Computed values

orthorhombic copper metasilicate (CuSiO3) (No. 51), Pd_{Cu} defect, 1-in-6 replacement
functional: r2SCAN+rVV10
remark: not the ground state
calculated largest gap near EF: 1.381 eV
calculated electronic gap between occupied and empty levels: 1.381 eV
lab value: undoped CuSiO3 (dehydrated dioptase, R-3): band gap 3.52 eV (powder, 300 K, UV-VIS reflectance)

rhombohedral SrMo6PS7 (No. 148), dopants far apart
functional: GGA-PBEsol
mean density of states in a window of roughly ±0.4 eV centred on EF: 0.559 states/eV per atom

rhombohedral La2PtAl3 (No. 166), neutral V_{La} defect, 24-atom supercell, elemental reference states
functional: HSE
remark: doubtful: it includes the strain energy of another functional's geometry
formation energy E_f: 2.44 eV

Fe8N (I4/mmm), (101) surface, 4.1 Å film
functional: HISS
net magnetization: 2.78 μB/atom

tetragonal Ti2PtNiCu2Al2 (No. 115), Mn_{Ti} defect, 1-in-8 replacement
functional: GGA-PBEsol
mean density of states in a window of roughly ±0.4 eV centred on EF: 0.493 states/eV per atom
spin polarisation near the Fermi level: 5.30 %
net spin magnetization integrated over the cell: 2.713 Bohr magnetons
max. atomic spin moment ms: 3.358 Bohr magnetons

orthorhombic TaMoSe3Te (No. 25), neutral Mo_{Ta} defect (next to 6 Se), 24-atom supercell, elemental reference states
functional: rVV10
remark: doubtful: the cell's symmetry or starting geometry may have kept it from a lower structure
formation energy E_f: 0.48 eV

monoclinic Ag2HgSe2 (No. 12), neutral V_{Se} defect, 35-atom supercell, elemental reference states
functional: r²SCAN
formation energy E_f: 1.53 eV

trigonal ordered Hf0.5Ti4.5Ge3 (No. 149), As_{Ge} defect, 1-in-12 replacement
functional: HSE
mean density of states in a window of roughly ±0.4 eV centred on EF: 0.454 states/eV per atom

SrIr2CuGa4 (R-3m), (11-20) surface, 10.6 Å film
functional: HSE
calculated band gap: 0.00 eV

(10-10) hexagonal TaIrRh surface (No. 194), 7.6-Å-thick slab
functional: HSE
calculated band gap: 0.00 eV

trigonal Cs3F2Cl (No. 164)
functional: HSE
formation energy per atom: -2.48 eV/atom

orthorhombic TaW2SnS8 (No. 44), neutral F_{i} defect, 24-atom supercell, elemental reference states
functional: HSE
remark: doubtful: it includes the strain energy of another functional's geometry
formation energy E_f: -1.65 eV

orthorhombic Au6CuAl2 (No. 69)
functional: PET-OMat-S (machine-learned potential)
Voigt–Reuss–Hill shear modulus: 21.86 GPa
Young's modulus (Voigt–Reuss–Hill average): 61.87 GPa
νH: 0.415
polycrystalline longitudinal sound velocity: 3.227 km s⁻¹
aggregate shear-wave velocity VS: 1.228 km s⁻¹
Debye temperature from elastic constants: 162.8 K

cubic Mn4C (No. 221), neutral V_{Mn} defect (14-fold site), 40-atom host supercell
functional: r²SCAN
average nearest-neighbor outward relaxation at the defect site: -0.134 Å
largest host-atom relaxation distance: 0.152 Å

tetragonal Fe4Co2PdNi (No. 99), Ru_{Co} defect (13-fold site), Ru doping level: 12.5%
functional: GGA-PBEsol
unit cell dimension a: 2.674 Å
length of lattice vector c: 13.01 Å
average of the 13 shortest interatomic distances from the doping site: 2.585 Å
ΔV/V (per-atom volumes): 0.918 %

chalcopyrite copper gallium diselenide (No. 122), Nb_{Ga} defect, 1-in-10 replacement
functional: AM05
remark: doubtful: it includes the strain energy of another functional's geometry
substitution energy: 1.55 eV

triclinic KAuBr6 (No. 2), Cs_{K} defect, 1-in-4 replacement
functional: HISS+SOC
remark: doubtful: it relaxed to a cell whose proportions differ from the given one's by over 8%
calculated largest gap near EF: 3.004 eV
calculated electronic gap between occupied and empty levels: 3.004 eV

trigonal Li2UN2 (No. 164), neutral V_{U} defect, 30-atom host supercell
functional: HSE
mean density of states in a window of roughly ±0.4 eV centred on EF: 0.129 states/eV per atom
spin polarisation near the Fermi level: 93.88 %
net spin magnetization integrated over the cell: 6 Bohr magnetons
max. atomic spin moment ms: 1.565 Bohr magnetons

monoclinic ordered Ta0.75Nb0.25NO (No. 8)
functional: r²SCAN
average distance from Ta to its 6 nearest neighbors: 2.063 Å
average distance from Nb to its 6 nearest neighbors: 2.049 Å

(10-10) trigonal Sc2Pd3Al surface (No. 164), 7.8-Å-thick slab
functional: GGA-PBEsol
mean density of states in a window of roughly ±0.2 eV centred on EF: 0.665 states/eV per atom

trigonal CV2 (No. 164), S_{C} defect, 1-in-9 replacement
functional: PBEsol+DMFT
maximum dynamically screened moment of a d shell in the paramagnetic state: 0.130 Bohr magnetons
instantaneous d-shell moment (maximum over sites): 1.796 Bohr magnetons

monoclinic HfNb3C2N2 (No. 8), neutral V_{C} defect (next to 2 Hf and 4 Nb), 32-atom host supercell
functional: HSE
mean density of states in a window of roughly ±0.4 eV centred on EF: 0.319 states/eV per atom

(11-20) rhombohedral BaZn2Al surface (No. 160), 4.3-Å-thick slab
functional: r²SCAN
remark: doubtful
mean density of states in a window of roughly ±0.2 eV centred on EF: 0.753 states/eV per atom

wolframite-type ScNbO4 (P2/c), Ir substituting for Nb, 1 in 4
functional: HSE
remark: doubtful
max. atomic spin moment ms: 0.989 Bohr magnetons